Computed values

formula & symmetry & case & method & result & experiment \\
\hline
Al$_{2}$AgNaS$_{4}$ & I$\bar{4}$ & - & r2SCAN+D3(BJ) & atomic volume 22 Å3/atom & - \\
RhLaGe & P$\bar{6}$m2 & lattice fixed to that of LaNiGe & GGA-PBEsol & near-Fermi-level density of states (DOS, window half-width ≈ 0.2 eV) 0.888 states/eV per atom; mean carrier speed at the Fermi energy 3.534 10⁵ m/s; intraband plasma frequency ω$_{p}$ (isotropic average) 4.400 eV; in-plane Drude plasma frequency 4.745 eV; intraband plasma frequency ω$_{p}$ (E ∥ c) 3.611 eV; product of resistivity and electron mean free path, averaged over directions 11.93 10⁻¹⁶ Ω m² & - \\
AlCu$_{2}$Ti & P4/mmm & - & EAM (force field) & atomic volume 15 Å3/atom & AlCu2Ti (Fm-3m): volume = 13.66 Å³/atom (diffraction) \\
Sn$_{2}$Sb$_{2}$Te$_{2}$Se$_{3}$ & Cm & - & r²SCAN & Γ-point frequency of the computational cell's topmost phonon branch 180.9 cm^-1 & - \\